Benchmark for NaCuHfSe3 (Pnma)

Volume: calculated: r2SCAN+rVV10 21.68 Å³/atom; DFT-r2SCAN 22.26 Å³/atom; DFT-PBEsol 21.6 Å³/atom; PET-OMat-S (machine-learned potential) 22.63 Å³/atom | experiment: 22.00 Å³/atom (diffraction)